Calculated properties

At the vdW-DF3-opt1 level, Sr3Ga2P4 (C2/c, #15) shows a calculated maximum bandgap in the neighbourhood of the Fermi energy of 0.998 eV and a calculated HOMO-LUMO energy gap ΔEHL of 0.998 eV.

According to HSEsol, P substituting for As (6-fold site) in CuAs3O8 (C2/m) (1 in 12) has a calculated maximum bandgap in the neighbourhood of the Fermi energy of 1.306 eV and a calculated HOMO-LUMO energy gap ΔEHL of 1.306 eV.

According to SOGGA11, a Zn atom occupying a Cu lattice site in Rb2Cu2TiS4 (P4_2/mcm, #132) (sublattice concentration 1/8) (remark: doubtful: it includes the strain energy of another functional's geometry) has a substitutional energy of 0.83 eV.

At the mBEEF level, a neutral Ca antisite on the Y site in CaYAgS3 (P2_1/m, #11) (24-atom simulation cell) shows a calculated maximum bandgap in the neighbourhood of the Fermi energy of 1.560 eV and a calculated HOMO-LUMO energy gap ΔEHL of 0.000 eV.

At the HSE06 hybrid DFT level, Ca4IrO6 (R-3c) shows a calculated maximum bandgap in the neighbourhood of the Fermi energy of 2.645 eV, a calculated HOMO-LUMO energy gap ΔEHL of 0.990 eV and a largest local magnetic moment (spin contribution) of 0.693 μB. Measurements on it find an ordered moment of 0.42 μB (for Ir, 4 K, neutron powder diffraction).

According to r2SCAN+SOC, a (001)-oriented Hf3Zr2Ti2N7 surface (C2/m, #12) (13.9-Å-thick slab) has a surface energy per unit area of 2.34 J/m2.

At the DFT (PBEsol) level, the (11-20) surface of Ti6GaN (R-3) (3.8 Å film) shows a surface energy per unit area of 2.24 J/m2.

According to HSE06 hybrid DFT, Si4CSnGe2 (Cm) has a mean atomic volume of 19.5 Å³/atom.

According to r2SCAN meta-GGA, a (010)-oriented Cd2OS surface (Cm, #8) (5.8-Å-thick slab) has a surface energy per unit area of 0.61 J/m2.

According to DFT-LDA, a (10-10)-oriented Fe5Sn surface (P-3m1, #164) (3.5-Å-thick slab) (remark: doubtful) has a spin polarisation in the vicinity of the Fermi level of -55.31 %.

At the HSE06 hybrid DFT level, a (101)-oriented CoIn2 surface (I4/mcm, #140) (6.3-Å-thick slab) (remark: doubtful: it includes the strain energy of another functional's geometry) shows a surface energy per unit area of 0.20 J/m2.

At the DFT-LDA level, an Al atom occupying a Sn lattice site in ZnSnSb2 (I-42d, #122) (sublattice concentration 1/8) (remark: doubtful: it includes the strain energy of another functional's geometry) shows a substitutional energy of -0.15 eV.